Formula & Symmetry & measured & Theory & Magnetization M [Bohr magnetons per atom] \\
\hline
Nb-Co-Ir-Zn compound NbCoIrZn & No. 216 & - & r²SCAN & 0.00 \\
C6H18CoHgN4S5Sb2 & P-1 & - & r²SCAN+rVV10 & 0.00 \\
LaCuNb$_{2}$O$_{7}$Cl & No. 55 & - & r²SCAN & 0.00 \\
Rb2PbPuBr8 & P2/m & - & r²SCAN+rVV10 & 0.33 \\
titanium platinum silicide (TiPtSi) & No. 189 & - & r²SCAN & 0.00 \\
Sr8Cu8O17 & C2/m & - & r²SCAN & 0.01 \\
TlTcF6 & R-3m & - & r²SCAN & 0.25 \\
CuV$_{3}$(PO$_{4}$)$_{4}$ & No. 6 & - & r²SCAN+U & 0.17 \\
Eu(OH)Br & No. 12 & - & r²SCAN & 1.75 \\
Ti$_{2}$CrCoRh$_{2}$Al$_{2}$ & No. 115 & - & r²SCAN & 0.12 \\
calcium manganese oxide (Ca$_{3}$MnO$_{4}$) & No. 65 & - & r²SCAN+U & 0.00 \\
tungsten oxide (W$_{2}$O$_{5}$) & No. 10 & - & r²SCAN+U & 0.00 \\
BaSr2MnBr8 & P2/m & - & r²SCAN+U+rVV10 & 0.42 \\
Ce-Pd-Cd compound Ce$_{6}$Pd$_{13}$Cd$_{4}$ & No. 229 & - & r²SCAN & 0.00 \\
Mn-Pt-Ga compound MnPtGa & No. 189 & MnPtGa (Ni2In type, P63/mmc): saturation moment per atom 0.8767 μB (powder, 4 K, VSM magnetometry) & r²SCAN & 1.35 \\
Ti-Ni-Rh-Ga compound Ti$_{3}$Ni$_{2}$RhGa$_{3}$ & No. 189 & - & r²SCAN & 0.17 \\
Cr-Pd-Cu compound CrPd$_{6}$Cu & No. 123 & - & r²SCAN & 0.00 \\
manganese phosphide (MnP$_{4}$) & No. 15 & - & r²SCAN & 0.20 \\
Rb2YbCuCl6 & Fm-3m & - & r²SCAN+rVV10 & 0.10 \\
BaMn2O4(O2)2 & Fddd & - & r²SCAN & 0.00 \\
cesium titanium vanadium bromide (CsTiVBr$_{6}$) & No. 5 & - & r²SCAN+U+rVV10 & 0.00 \\
Sr$_{10}$Mg$_{4}$FeMo$_{5}$O$_{30}$ & No. 2 & - & r²SCAN+U & 0.00 \\
AgZrGe$_{2}$O$_{7}$ & No. 5 & - & r²SCAN & 0.00 \\
rubidium plutonium molybdenum oxide (RbPuMo$_{2}$O$_{8}$) & No. 164 & - & r²SCAN+U & 0.42 \\
ordered VFeCoGa$_{0.5}$Al$_{0.5}$ & No. 115 & - & r²SCAN & 0.00 \\
Mg-Zr-Ti compound MgZrTi & No. 63 & - & r²SCAN & 0.00 \\
MnAl$_{2}$Se$_{3}$S & No. 1 & - & r²SCAN & 0.00 \\
V-Ni compound VNi$_{6}$ & No. 166 & - & r²SCAN & 0.00 \\
Hf5FeRh4 & P4/mmm & - & r²SCAN & 0.00 \\
Sr-Co-In compound SrCo$_{2}$In$_{5}$ & No. 71 & - & r²SCAN & 0.00 \\
Cr2TcAsO6 & P1 & - & r²SCAN+U & 0.40 \\
rubidium manganese neptunium oxide (RbMnNpO$_{6}$) & No. 149 & - & r²SCAN+U & 0.33 \\